1. La2AgGa2 (P4/mbm), (100) surface, 7.1 Å film: PBEsol theoretical energy band gap 0.0 eV
2. trigonal Sr₃HfRu₂O₉ (P3̄m1): r²SCAN E_form -2.6 eV atom⁻¹
3. tetragonal BaZrO₃ (barium zirconium oxide) (I4/mcm): HSE06 theoretical widest band gap in the vicinity of the Fermi level 4.726 eV, theoretical E_LUMO − E_HOMO 4.726 eV; vs experimental value: BaZrO3 (Pm-3m): band gap = 4.93 eV (powder, diffuse reflectance)
4. tetragonal V₂RhGa (I4/mmm), (100) face, 4.1 Å thick: PBEsol work function Φ 4.6 eV